HSE predicts that VTaIn₆O₈ (Pmm2) (remark: doubtful: the cell and its end members may not have kept one structure) has a mixing energy relative to In₃VO₄ and In₃TaO₄ in the Imm2 structure of 3.480 meV per atom. PBEsol+D3 gives the neutral vacancy (site 2 of 2) in iodine (P2/c) (periodic cell with 32 atoms) a net μ_spin per cell of 0.997 Bohr magnetons and a maximum spin magnetic moment on a single atom of 0.115 Bohr magnetons. r²SCAN gives magnesium boron nitride (P6₃/m) a volume of 10.0 Å³ per atom. In experiments on Mg3BN3 (P63/mmc), the volume is 12.46 Å³/atom (diffraction). r²SCAN predicts that Mo substituting for Ti (site 2 of 2) in D024 TiPd3 (P63/mmc) (1 in 12) has a length of lattice vector a of 5.502 Å, a c-axis lattice parameter of 9.018 Å, a ⟨dNN⟩ (dopant site, 12-fold coordination) of 2.750 Å and a ΔV_atom/V_atom of 0.153 %.